Calculated properties

Cd3HgTe4 (P3m1) by Stillinger-Weber (force field) -> volume per atom 33.9 A^3/atom
NdAl2BO6 (R32) by MACE-MPA-0 (machine-learned potential) (remark: not the ground state) -> volume per atom 10.1 A^3/atom
CdMg4Se5 (I-4m2) by GGA-PBE -> volume per atom 27.5 A^3/atom
MgTaNbO6 (P-421m), -1.2% biaxial strain in the (001) plane by GGA-PBEsol -> volume per atom 11.2 A^3/atom
Hf2MoN3 (P-3m1) by PET-MAD-S 1.6 (machine-learned potential) -> volume per atom 11.1 A^3/atom
rhombohedral lanthanum ferrite, spins ferromagnetic by optB86b-vdW -> volume per atom 11.4 A^3/atom [measured: LaFeO3 (Pnma): volume 12.11 Å³/atom (diffraction)]
Cd5Hg2S7 (R3m) by PET-OMat-S (machine-learned potential) -> volume per atom 26.4 A^3/atom
Ga3AlN4 (Pm), -3% biaxial strain in the (001) plane by PET-OMAD-S (machine-learned potential) -> volume per atom 10.7 A^3/atom
Sr2ScNbO6 (I4/m) by GGA-PBE -> volume per atom 13.4 A^3/atom
WMoSe2Te2 (Pm), +2% uniaxial strain along [100] by rev-vdW-DF2 -> volume per atom 23.6 A^3/atom
Na2CuClBr2 (P3m1) by PBE+D3(BJ) -> volume per atom 21.9 A^3/atom
InVSe4 (P3m1), spins ferromagnetic by PBE+D3(BJ) -> volume per atom 21.5 A^3/atom